Simulation summary

SiO2 (space group Cc), (010) surface, 13.2 Å film
functional: HSE06@PBE
computed smallest direct gap: 3.455 eV
measured: bulk SiO2 (P42/mnm): optical gap = 8.75 eV (single crystal, 290 K, optical absorption threshold)

orthorhombic Ge3 Si2 Sn1 (space group Imm2), (010)-oriented surface, 12.0 Å film, hydrogen-capped
functional: PBEsol
computed smallest direct gap: 0.504 eV

AlH3 (space group R-3c), (11-20) surface, 6.7 Å film
functional: HSE06@PBE
computed smallest direct gap: 3.652 eV
measured: bulk AlH3 (R-3c): optical gap = 3.72 eV (powder, UV-vis diffuse reflectance absorption edge)

alpha-germanium(II) selenide, 2D slab, 2 layers
functional: HSE06@PBE
computed smallest direct gap: 1.457 eV
measured: GeSe (Pnma): smallest direct gap = 1.52 eV (nanostructure, 4 layers, diffuse reflectance)

trigonal La3 Lu1 O6 (space group P3m1)
functional: HSE06@PBE
computed smallest direct gap: 5.984 eV

orthorhombic N5 Sc3 Y2 (space group Immm), (010)-oriented surface, 4.6 Å film
functional: PBEsol
computed smallest direct gap: 0.451 eV

K2NaAlAs2 (space group Ibam)
functional: r²SCAN
computed smallest direct gap: 1.752 eV

1T-hafnium(IV) selenide (space group P-3m1), 2D slab, 2 layers
functional: revPBE
computed smallest direct gap: 1.546 eV
measured: bulk HfSe2 (1T, P-3m1): smallest direct gap = 2.02 eV (reflectivity)